Simulation summary

1. Cr2(CN2)3 (space group No. 167): hybrid DFT (HSE06) calculated band gap 3.0 eV
2. Zn2SiO4-V (space group Imma): hybrid DFT (HSE06) calculated band gap 4.2 eV [observed: Zn2SiO4 (willemite, R-3): band gap = 5.4 eV]
3. Sr3(BO3)As (space group No. 194): hybrid DFT (HSE06) calculated band gap 2.8 eV
4. sillimanite (Al2SiO5): hybrid DFT (HSE06) calculated band gap 7.1 eV [observed: band gap = 9.1 eV (single crystal, XPS valence edge plus core-level electron energy loss onset)]
5. Li7Co(O2)8 (space group No. 12): r2SCANh calculated band gap 0.0 eV
6. holmium vanadium oxide (Ho2V2O7) (space group No. 227): hybrid DFT (HSE06) (remark: 4f levels left out) calculated band gap 2.0 eV
7. gallium aluminum nitride (GaAl2N3) (space group No. 36): evGW0 calculated band gap 5.5 eV [observed: GaAl2N3 (alloy, P63mc): band gap = 4.87 eV (film, optical transmittance and reflectance)]
8. BaMgSe2 (space group Pnma): hybrid DFT (HSE06) calculated band gap 2.9 eV
9. yttrium scandium aluminum nitride (Y7Sc4AlN12) (space group No. 156): r2SCANh calculated band gap 1.5 eV
10. Li7CuCo8C32O32 (space group No. 215): hybrid DFT (HSE06) calculated band gap 5.3 eV
11. chalcopyrite CuInS2 (space group No. 122): HSE06 with spin-orbit coupling calculated band gap 1.2 eV [observed: band gap = 1.55 eV (chalcopyrite, direct)]
12. Sb3AsTe6 (space group P21/m): G0W0 with spin-orbit coupling calculated band gap 0.3 eV
13. palladium titanium oxide (PdTi9O20) (space group No. 82): DFT (r2SCAN) calculated band gap 2.0 eV
14. LiHf3NiPd2AlSn2 (space group No. 44): hybrid DFT (HSE06) calculated band gap 0.7 eV
15. cadmium indium tin sulfide (CdIn32Sn8S31) (space group No. 1): HSEsol calculated band gap 1.0 eV
16. Li4TeO5 (space group No. 2): hybrid DFT (HSE06) calculated band gap 5.1 eV
17. Bi2Sb2SiO8 (space group No. 54): hybrid DFT (HSE06) calculated band gap 2.9 eV
18. Lu2Ti2O5Se2 (space group I4/mmm): DFT (r2SCAN) calculated band gap 0.5 eV
19. Y2VO4(PO4) (space group No. 119): GW (G₀W₀@r2SCAN) calculated band gap 5.9 eV
20. potassium zinc hydride (K2Zn3H8) (space group No. 14): hybrid DFT (HSE06) calculated band gap 4.7 eV
21. GaWO4F (space group No. 15): DFT (r2SCAN) calculated band gap 4.3 eV
22. intermetallic WPt7 (space group No. 225): DFT (r2SCAN) calculated band gap 0.0 eV
23. calcium lead magnesium iodide (CaPbMgI6) (space group No. 149): hybrid DFT (HSE06) calculated band gap 3.9 eV
24. B25C6N25 (space group No. 8): hybrid DFT (HSE06) calculated band gap 2.8 eV